First-principles data

| Formula | Symmetry | System | expt. | Theory | Calculated bandgap energy [eV] |
|---|---|---|---|---|---|
| CaB2S4 | I4/m | - | - | HSE06 | 3.81 |
| Ir2FeIn | Fm-3m, No. 225 | in the MgFeIr2 lattice | - | HSE06 | 0.00 |
| P | R-3m, No. 166 | +2.4% [0001] uniaxial strain | unstrained P (black phosphorus, Cmce): band gap = 0.36 eV (powder, microwave conductivity) | TASK | 3.80 |
| Cr4Ba2As4N | Pmmm, No. 47 | ferromagnetic (100) planes stacked antiferromagnetically | - | SCAN+rVV10 | 0.00 |